stishovite (silica), at 9 GPa | non-SCC DFTB (tight binding) | enthalpy relative to the P3121 structure -39.94 meV/atom
InGaSn₂O₆ (R3) | DFT (PBE) | hole mass (harmonic mean over directions) 1.879 m_e
orthorhombic silicon diselenide | PBE+D3(BJ) | volume 27.1 Å³/atom; vs lab value: volume 28.28 Å³/atom (diffraction)
InGa₃P₄ (R3m), -1.5% equibiaxial strain in (0001) | MS2 | mean electron mass 0.35 m_e
Cr4GaSe8 (F-43m) | DFT (PBEsol) | net moment 0.08 μB/atom
cubic BaZrO3 (Pm-3m), at 8 GPa, started as Pm-3m | PET-OMat-S (machine-learned potential) | volume 14.5 Å³/atom; vs lab value: BaZrO3 (Pm-3m) at ambient pressure: volume 14.73 Å³/atom (diffraction)
NaAuC₂N₂ (R3̄) | DFT (PBEsol) | calculated band gap 1.27 eV
SrPb2Si2 (P-3m1) | DFT (PBEsol) (remark: without LO-TO splitting) | top optical phonon 233 cm-1
Pt2AgCu5 (Cmmm), +0.75% biaxial strain in the (010) plane | DFT (PBE) (remark: doubtful) | density of states within about 0.2 eV of the Fermi level 0.364 states/eV per atom
TaVO₄ (P2₁/c) | MACE-MPA-0 (machine-learned potential) | bulk modulus 202 GPa
GaAl₂B₂As₅ (Imm2), ε = -3% along [100], all other strain components zero | MACE-MPA-0+D3(BJ) (machine-learned potential) | lowest optical phonon at the zone centre (negative if imaginary) 60.93 cm⁻¹
Sb4Se5S, sheet | DFT (PBE) | hole mass (harmonic mean over directions) 1.854 m_e
BaSrZr₂O₆ (Amm2) | PET-OMat-S+D3(BJ) (machine-learned potential) | volume 14.6 Å³/atom
NbWCN (Pmm2), -1.5% biaxial strain in the (010) plane | DFT-LDA | density of states within about 0.2 eV of the Fermi level 0.118 states/eV per atom
AgFeMnO4 (Pnma) | PBE+U | lattice constant a 9.477 Å | lattice constant b 6.421 Å | lattice constant c 5.441 Å
Co₂Ni₃Si₁₀ (I4/mmm) | DFT (PBEsol) | bulk modulus 176 GPa
NiAs-type niobium monosulfide, +3% biaxial strain parallel to (0001), zero out-of-plane strain | DFT (PBEsol) | lowest optical phonon at the zone centre (negative if imaginary) 141.8 cm⁻¹
TiAlN (P31m) | DFT (PBE) | density of states within about 0.2 eV of the Fermi level 0.412 states/eV per atom
PbGeSi (Imma), with the lattice vectors of SnGeSi | DFT (PBEsol) | density of states within about 0.2 eV of the Fermi level 0.198 states/eV per atom
LiInTe2 (P3m1) | DFT (PBEsol) | volume 32.0 Å³/atom
olivine-type Mg₂SnS₄ | DFT (PBE) | mean electron mass 0.29 m_e
Ag₆BiSbO₈ (P2), with the lattice vectors of Na₆BiSbO₈ | DFT (PBEsol) | calculated band gap 0.00 eV
NaBiSe₂ (R3̄m) | PBE+D3(BJ) | calculated smallest direct gap 1.301 eV
WMoS4, sheet, +1% biaxial strain in its plane | DFT-LDA | electron affinity 4.53 eV